Simulation summary

CsCu4F12Rb in P2_1, monoclinic was studied in r²SCAN+rVV10, where its modulus of rigidity (G) equals 29 GPa and its Young modulus equals 70 GPa.

FeLiO4P in Pnma, orthorhombic was studied in DFT-HSE06, where its net magnetization equals 0.0 μ_B/atom. As measured, it has a saturation moment per atom of 0.6286 μB (orthorhombic olivine, single crystal, in a saturating field, 5 K, pulsed-field magnetization).